Q: What does r²SCAN give for calcium magnesium metasilicate (space group P1)?
A: The formation enthalpy is -3.14 eV atom⁻¹.
In the lab, CaMgSi2O6 (C2/c) shows a formation enthalpy of -3202 kJ/mol (powder, 298.15 K, mean of solution-calorimetry and phase-equilibrium determinations).

Task: estimate the r²SCAN result for KCd₂As₂ (space group P3̄m1).
Answer: formation enthalpy -0.34 eV atom⁻¹